Compound, Space group, Case, Theory, Remark, Volume [Å³ per atom], measured
tetragonal MgLiCuSnS4, I-4, -, r2SCAN, -, 21, -
rhombohedral CdGa4Bi4O, R3m, -, HSE06, -, 29, -
cubic HfAuGa, F-43m, +2% biaxial strain in the (001) plane, TM, -, 20, -
rhombohedral ordered CdSe0.2Te0.8, R3m, -2% biaxial strain in the (0001) plane, Stillinger-Weber (force field), -, 32, -
B1 MgTe, -, -, SevenNet-0 (machine-learned potential), -, 27, MgTe (P63mc): volume 33.00 Å³/atom (diffraction)
tetragonal WRu3Al2, P4/mmm, -, PET-MAD-S 1.6 (machine-learned potential), -, 14, -
CdHg4Se2Te3, R3m, -, GAM, -, 37, -
tetragonal SnSi6C, P-42m, -, MACE-MPA-0 (machine-learned potential), -, 19, -
Lu3ScB8, P6/mmm, -, PBEsol, -, 11, -
Cu3Al2, I4/mmm, -, LDA, -, 12, -
LaLuO3, Pnma, +2% uniaxial strain along [100], r2SCAN, -, 15, -
orthorhombic FeN2, Pnnm, -, SCAN+rVV10, doubtful: it relaxed to a cell whose proportions differ from the given one's by over 8%, 8, -
GaGeTe, C2/m, +0.75% uniaxial strain along [100], LDA, -, 27, -
monoclinic ordered In0.5Al0.5S0.5Se0.5, Pm, -, HSE06+D3(BJ), -, 24, -
trigonal NbTa3CN3, P3m1, -, LDA, -, 11, -
cubic ordered NaBa0.75Sr0.25As, P-43m, -, PBEsol, -, 33, -
Pb3CdTe4, Pmmm, -1% biaxial strain in the (001) plane, PET-OMAD-S (machine-learned potential), -, 31, -
monoclinic BiO2, C2/c, -, vdW-DF3-opt2, -, 14, volume 13.98 Å³/atom (diffraction)
monoclinic LiTeO3F, C2/m, -, HSE06+D3(BJ), -, 14, -
cubic Pd7Sb, Fm-3m, -, GFN1-xTB (tight binding), -, 15, -
tetragonal HfSnSi2O8, I-4m2, -, HSE06, -, 11, -
monoclinic Au2N2C2SO, Pm, +3% biaxial strain in the (001) plane, r2SCAN+D3(BJ), -, 18, -
cubic Laves phase NbCr2, -, +1.5% biaxial strain in the (001) plane, HSE06, -, 13, unstrained NbCr2 (Fd-3m): volume 14.13 Å³/atom (diffraction)
tetragonal BaRh2GeAs, I4mm, -1.5% biaxial strain in the (001) plane, HISS+SOC, -, 21, -
rhombohedral Ca2Co3Au, R-3m, -, AM05, -, 16, -
monoclinic NaY2AgSe4, P2/m, -3% uniaxial strain along [010], SevenNet-l3i5 (machine-learned potential), -, 25, -
gamma'-MoC, -, at 12 GPa, r2SCAN, -, 10, -
monoclinic ordered GaP0.25Sb0.75, Cm, -, HSE06, -, 27, -
monoclinic Rb2GeF2Cl4, C2/m, -, AM05, -, 25, -
chalcopyrite CuInSe2, I-42d, +1.6% uniaxial strain along [110], PET-MAD-S 1.6 (machine-learned potential), -, 25, "unstrained CuInSe2 (I-42d): volume 24.30 Å³/atom (293 K, diffraction)"
tetragonal MgCuAgSiSe4, I-4, -, r2SCAN, -, 23, -
rhombohedral NaBiTi2O6, R3, -, r2SCAN, -, 12, -